Simulation summary

| Formula | Symmetry | Case | Theory | Atomic volume [A^3/atom] | observed |
|---|---|---|---|---|---|
| Ca2AuAg | Fm-3m | - | DFT-LDA | 22.1 | - |
| Zn2ZrTiO6 | R3 | - | SevenNet-l3i5 (machine-learned potential) | 11.4 | - |
| Cd4SSeTe2 | P-42m | - | DFT-LDA | 29.6 | - |
| BaCaSn2O6 | P4/mmm | - | DFT (PBEsol) | 13.5 | - |
| Na6ZnSn2 | C2/m | -0.8% biaxial strain in the (010) plane | r2SCAN meta-GGA | 27.4 | unstrained Na6ZnSn2 (C2/m): volume 28.26 Å³/atom (293 K, diffraction) |
| ordered Mg0.5Zn0.5O | Pmn2_1, #31 | - | DFT (PBE) | 12.3 | - |
| TiMoSe2Te2 | P3m1, #156 | - | DFT-LDA | 22.3 | - |
| Al2TaNbO8 | Cm | -4.5% uniaxial strain along [010] | SevenNet-l3i5 (machine-learned potential) | 11.9 | - |